First-principles data

Cd3Se2Te (space group P3m1) | DFT-PBEsol | heat of formation -0.48 eV/atom
ZnB4Sn (space group Pmmm) | optB88-vdW | heat of formation 0.50 eV/atom
beta-MgCl2 | DFT (LDA) | heat of formation -2.16 eV/atom; vs experimental value: MgCl2 (C19, R-3m): formation enthalpy -2.215 eV/atom (298 K)
Ti3Mn3Sn2 (space group P-6m2) | AM05 | heat of formation -0.09 eV/atom
orthorhombic PtSi | DFT-PBEsol | heat of formation -0.74 eV/atom; vs experimental value: formation enthalpy -120 kJ/mol (298.15 K)
PtGeSeTe (space group R3m) | MACE-MPA-0 (machine-learned potential) | heat of formation -0.12 eV/atom
HfSiC2 (space group Cm) | DFT-PBEsol | heat of formation -0.06 eV/atom
Na2YAgBr6 (space group Fm-3m) | DFT-r2SCAN | heat of formation -1.62 eV/atom
FePdNiPt (space group P4/mmm) | rSCAN (remark: doubtful: it includes the strain energy of another functional's geometry) | heat of formation -0.16 eV/atom
Cd2STe (space group P3m1) | PET-OMat-S (machine-learned potential) | heat of formation -0.51 eV/atom
Mn2Al8Ge (space group P21/c) | DFT-PBE | heat of formation -0.13 eV/atom
W4S5Se3 (space group Pm), Pm chemical order, 45% hetero-pairs | PBE+D3(BJ) | heat of formation -0.80 eV/atom
KHV2O6 (space group R3) | vdW-DF-C09 | heat of formation -2.20 eV/atom
Zn2SSe (space group P3m1) | DFT-r2SCAN | heat of formation -0.91 eV/atom
Ge2ScSbTe5 (space group Cm) | DFT-PBE (remark: doubtful: it includes the strain energy of another functional's geometry) | heat of formation -0.36 eV/atom
BiGe2SbTe5 (space group P3m1) | rev-vdW-DF2 | heat of formation -0.14 eV/atom
Ga2Ni2Sn (space group P4/mbm) | DFT-r2SCAN (remark: doubtful: it includes the strain energy of another functional's geometry) | heat of formation -0.07 eV/atom
Na2Re2AsP (space group P4mm) | PET-OMat-S (machine-learned potential) | heat of formation -0.14 eV/atom
Ca3PbSe4 (space group Pmmm) | DFT (LDA) | heat of formation -1.70 eV/atom
Li2HfVO4 (space group P4/mmm) | DFT-PBEsol | heat of formation -2.56 eV/atom
MgAg (space group R-3m) | r2SCAN+rVV10 (remark: doubtful: it includes the strain energy of another functional's geometry) | heat of formation -0.08 eV/atom; vs experimental value: MgAg (Pm-3m): formation enthalpy -9.2 kcal/mol, or -0.199 eV/atom (298 K)
Sn2ScIn (space group Fm-3m) | PET-OMAD-S (machine-learned potential) | heat of formation -0.11 eV/atom
MnIn2O4 (space group Fd-3m) | PBE+U | heat of formation -2.00 eV/atom
MgZnCr2O8 (space group P2) | DFT-PBE | heat of formation -1.73 eV/atom
Y2GaSn2Bi (space group Amm2) | PET-OMAD-S (machine-learned potential) | heat of formation -0.58 eV/atom
SrAl2HfO6 (space group Imm2) | RPBE (remark: doubtful: it includes the strain energy of another functional's geometry) | heat of formation -2.94 eV/atom
Y2Sc3N5 (space group C2/m) | DFT-PBE (remark: doubtful: it includes the strain energy of another functional's geometry) | heat of formation -1.84 eV/atom
CsLi3S2 (space group P-3m1) | PET-OMAD-S (machine-learned potential) | heat of formation -1.01 eV/atom
MgCdGe (space group I-4m2) | DFT-PBEsol | heat of formation 0.14 eV/atom
LaSbRu2O6 (space group R3) | DFT-PBEsol (remark: doubtful: it includes the strain energy of another functional's geometry) | heat of formation -1.57 eV/atom
PbTiO2Te (space group I4mm) | DFT-r2SCAN (remark: doubtful: it includes the strain energy of another functional's geometry) | heat of formation -1.68 eV/atom
TiRh2CuAl8 (space group Cmmm) | DFT-PBE | heat of formation -0.35 eV/atom